formula, space group, system, functional, remark, result, experimental value
CsRbMnF6, F-43m, "Fe_Mn, 1 in every 4 substituted", LDA, -, total magnetization of the cell 13 Bohr magnetons; maximum atom-resolved spin moment 3.314 Bohr magnetons, -
corundum-type Ga2O3(0001), -, 9.0 Å thick film, revPBE, doubtful: it includes the strain energy of another functional's geometry, γ_surf 1.16 J m⁻², -
HfZrCN(11-20), P3m1, 9.6 Å thick film, r2SCAN, doubtful: it includes the strain energy of another functional's geometry, γ_surf 2.92 J m⁻², -
Ga6TeSe3S2, Cm, "two-dimensional crystal, 1L", HSE06@PBE, -, calculated minimum direct band gap 2.809 eV, -
Cu, -, -, r2SCAN, -, density of states within about 0.2 eV of the Fermi energy 0.290 states/eV per atom; Fermi-surface average of v_F 11.41 10⁵ m/s, -
Sn3Se2Te, P-3m1, "(11-20) surface, 8.7 Å film", r2SCAN, -, mean distance to the closest neighbouring atom 2.796 Å; geometric slab thickness excluding atomic radii 6.714 Å; minimum interatomic distance 2.747 Å, -
ScInSi2O7, C2, "neutral V_O (site 3 of 4), 33-atom host supercell", PBE, -, calculated largest spacing between adjacent energy levels near the Fermi level 3.114 eV; calculated ε(lowest unoccupied) − ε(highest occupied) 3.114 eV, -
ordered Mg0.4Zn0.6Te(010), R3m, 8.7 Å thick film, PBE+D3, -, EA 3.25 eV, -
wurtzite GaN, P63mc, "(10-10) surface, 8.3 Å film", PBEsol, -, EA 4.11 eV, "electron affinity = 4.06 eV ((10-10) face, scanning tunnelling spectroscopy in vacuum)"
Pd2Si, P-62m, -, LDA, -, volume per atom 13.6 Å³/atom, volume = 13.94 Å³/atom (diffraction)
ordered Hf0.25Zr0.75N, Imm2, "Cl_N (next to 2 Hf and 4 Zr), Cl doping level: 6.25%", PBEsol, -, density of states within about 0.4 eV of the Fermi energy 0.278 states/eV per atom, -
cubic SnTe(001), -, 18.9 Å thick film, revPBE, doubtful: it includes the strain energy of another functional's geometry, γ_surf 0.07 J m⁻², -
YSi2TaO8, I-4m2, -, PBE, -, formation energy -2.96 eV per atom, -
ordered W0.5Mo0.5Se2, P-6m2, "neutral V_Se (next to 3 W), 24-atom simulation cell, with respect to the elemental phases", TPSS, doubtful: it includes the strain energy of another functional's geometry, formation energy E_f 3.11 eV, -
MgCuSn(110), F-43m, 6.5 Å thick film, LDA, doubtful: it includes the strain energy of another functional's geometry, γ_surf 1.10 J m⁻², -
MgPbSSe, R3m, "As substituting for S, 1 in 7", PBE, -, ΔE_sub 1.86 eV, -
AlN, -, sheet, PBE, -, EA 2.41 eV, -
B1 InN(001), -, 9.4 Å thick film, PBE, -, density of states within about 0.2 eV of the Fermi energy 0.083 states/eV per atom, -
B20 PtAl(001), -, 9.8 Å thick film, r2SCAN+rVV10, -, density of states within about 0.2 eV of the Fermi energy 0.280 states/eV per atom, -
eta-AuSn4(001), Ccce, 13.1 Å thick film, PBE, -, calculated energy band gap 0.00 eV, -
Ti2AlN, P63/mmc, "(11-20) surface, 6.0 Å film", PBE, -, density of states within about 0.2 eV of the Fermi energy 0.709 states/eV per atom, -
Ca2Pd3Ge, R-3m, "Zr_Ca, Zr doping level: 25%", r2SCAN, -, length of lattice vector a 5.531 Å; lattice constant c 12.40 Å; average distance from the impurity site to the 16 nearest atoms 3.162 Å; relative change in mean atomic volume -2.648 %, -
MnNiAlSi(110), F-43m, 4.0 Å thick film, r2SCAN, doubtful, density of states within about 0.2 eV of the Fermi energy 0.450 states/eV per atom; spin polarisation near the Fermi level -11.45 %, -
1T-NbSe2, P-3m1, "sheet, 2 layers", PBE+D3(BJ), -, density of states within about 0.2 eV of the Fermi energy 0.569 states/eV per atom, -
pyrochlore La2Ti2O7, Fd-3m, -, PBE, -, formation energy -3.29 eV per atom, -
cubic diamond (C), -, "(110) surface, H-terminated 10.1 Å slab", HSE06@PBE, -, calculated energy band gap 2.85 eV, "bulk C (diamond, Fd-3m): band gap = 5.6 eV (300 K)"
MnCoPt3Ni3, P-4m2, "neutral Pt_Co, 32-atom host supercell", LDA, doubtful, total magnetization of the cell 2.99 Bohr magnetons, -
VIrO4(100), Cmmm, 9.4 Å thick film, LDA, -, mean distance to the closest neighbouring atom 1.877 Å; geometric slab thickness excluding atomic radii 8.921 Å; minimum interatomic distance 1.739 Å, -
Hg3Bi2S2Cl8, C2/m, "Pb_Bi, Pb doping level: 16.7%", r2SCAN+D3(BJ), -, total magnetization of the cell 1 Bohr magnetons; maximum atom-resolved spin moment 0.161 Bohr magnetons, -
NiAs-type NiS(10-10), -, 9.0 Å thick film, SevenNet-0 (machine-learned potential), -, γ_surf 0.12 J m⁻², -
FeCo2(11-20), P-6m2, 7.3 Å thick film, PBEsol, -, magnetic moment 2.06 μ_B/atom, -
In4AlGa3Sb8, I-4m2, -, PET-MAD-S 1.6+D3(BJ) (machine-learned potential), -, formation energy -0.19 eV per atom, -